At the r2SCAN+U level, manganese(III) oxide (Mn2O3) (#148) shows an atomic volume of 10.3 Å3/atom. In experiments on Mn2O3 (Ia-3), the volume is 10.44 Å³/atom (diffraction). According to DFT (r2SCAN), GaScZn2 (#8) has an atomic volume of 16.6 Å3/atom.